Computed values

Formula  Symmetry  System  Theory  Remark  Result  experiment
MoSSe  P-3m1  -  PET-MAD-S 1.6+D3(BJ) (machine-learned potential)  -  average volume per atom 19 Å^3/atom  -
AgAu2N  P4/mmm  -  PBEsol  -  average volume per atom 19 Å^3/atom  -
SrZnRuO4  I4mm  -  revPBE  -  average volume per atom 13 Å^3/atom  -
NiAgCo2  P4/mmm  -  rSCAN  doubtful  mean carrier speed at the Fermi energy 2.729 10⁵ m/s  -
MgTa2O6  Cmmm  -  RPBE  doubtful: it includes the strain energy of another functional's geometry  ΔE vs. P42/mnm order 47.33 meV per atom  -
tetragonal BaTiO3  -  -1.5% (100) biaxial strain  PBEsol  doubtful  hole effective mass (harmonic mean over directions) 1.143 m_0  -
TiSi2C2Sn  P3m1  -  PBE  doubtful: it includes the strain energy of another functional's geometry  formation energy from the elements 0.1 eV atom⁻¹  -
Co5Pd  P-3m1  -  PBEsol  -  magnetic moment 1.4 Bohr magnetons per atom  -
ZrHfO4  P-4m2  -  LDA  -  average volume per atom 11 Å^3/atom  -
WTi2VSe8  Cmm2  -  WC  -  D(E) averaged from about 0.4 eV below to about 0.4 eV above EF 0.663 states/eV per atom; spin polarization around the Fermi energy 21.76 %; max. atomic spin moment ms 1.320 μB  -
SnGe  P63/mmc  -  r2SCAN  -  D(E) averaged from about 0.2 eV below to about 0.2 eV above EF 0.500 states/eV per atom  -
In4Se3S  P3m1  -  PBEsol  doubtful: it includes the strain energy of another functional's geometry  formation energy from the elements -0.5 eV atom⁻¹  -
cubic BaCl2  Fm-3m  +1% uniaxial strain along [001]  PBE+D3(BJ)  -  hole effective mass (harmonic mean over directions) 1.166 m_0; ΔE vs. the undeformed cell 0.420 meV per atom; uniaxial stress σ (positive in tension) 0.413 GPa  -
Heusler MnPd2Ge  Fm-3m  -  LDA  -  magnetic moment 1.0 Bohr magnetons per atom  saturation moment per atom 0.8 μB
Ge2SSe  Pmn21  -  r2SCAN+rVV10  -  calculated bandgap energy 1.2 eV  Ge2SSe (alloy, Pnma): band gap 1.28 eV (optical absorption)
Ta6CP5  P2/m  -  PBEsol  -  formation energy from the elements -0.5 eV atom⁻¹  -
InTe  P63/mmc  -  PBE+D4+SOC  -  average volume per atom 35 Å^3/atom  InTe (Fm-3m): volume 29.22 Å³/atom (diffraction)
Sc4InN5  C2/m  -0.8% uniaxial strain along [001]  LDA  -  calculated smallest valence-to-conduction band gap at the same k-point 1.254 eV  -
anatase TiO2  I41/amd  -  MACE-MPA-0+D3(BJ) (machine-learned potential)  -  lowest zone-center optical phonon frequency (negative if imaginary) 112.1 cm-1  -
Cd5SSe3Te  Imm2  -  PBE  -  CBM effective mass 0.05 m_0  -
GaAl3N4  Pm  -  SevenNet-0 (machine-learned potential)  -  average volume per atom 11 Å^3/atom  -
InGa2P2As  P3m1  -  HSE06  -  calculated smallest valence-to-conduction band gap at the same k-point 1.077 eV  -
Cu2SSe  P3m1  -  PBEsol  -  average volume per atom 18 Å^3/atom  -
MnSe2O6  P21/c  +3% uniaxial strain along [001], other dimensions held  r2SCAN  -  average nearest-neighbor distance 1.744 Å; d_min(Se–first shell) 1.719 Å; first-shell Se bond distance (max.) 1.739 Å  -
Mn2PtNi5  Pmmm  uniaxial [100] strain of +1%  PET-OMat-S (machine-learned potential)  -  ΔE vs. the undeformed cell 0.529 meV per atom; uniaxial stress σ (positive in tension) 1.490 GPa  -
Mg3Zn2O5  R-3m  pressure: 8 GPa  PET-MAD-S 1.6 (machine-learned potential)  -  average volume per atom 9 Å^3/atom  -
Zr3TiN2  Imma  Imm2 order  PBE  -  average volume per atom 15 Å^3/atom  -
Pb2ZrTiO6  P4mm  -  PBEsol  -  lowest zone-center optical phonon frequency (negative if imaginary) 40.79 cm-1; direction-averaged optical dielectric constant 6.542; orientationally averaged refractive index in the long-wavelength limit 2.558; optical anisotropy Δn (ne − no) -0.085  PbZr0.5Ti0.5O3 (alloy, P4mm): refractive index 2.54 (film, ellipsometry at 633 nm); PbZr0.5Ti0.5O3 (perovskite, P4mm): electronic permittivity 5.64 (film, spectroscopic ellipsometry)
Ge4SSe3  Pmmm  -  PBE  -  average volume per atom 22 Å^3/atom  -
W2SeTe3  -  free-standing 2D crystal  PBEsol  -  calculated smallest valence-to-conduction band gap at the same k-point 1.147 eV  -
Li2GeO3  Cmc21  under biaxial strain of +1% in the (010) plane, other dimensions fixed  HSE06@PBE  -  calculated smallest valence-to-conduction band gap at the same k-point 5.375 eV  unstrained Li2GeO3 (Cmc21): optical gap 6.0 eV
LiNa7O4  C2/m  -  AM05  doubtful: it includes the strain energy of another functional's geometry  formation energy from the elements -1.1 eV atom⁻¹  -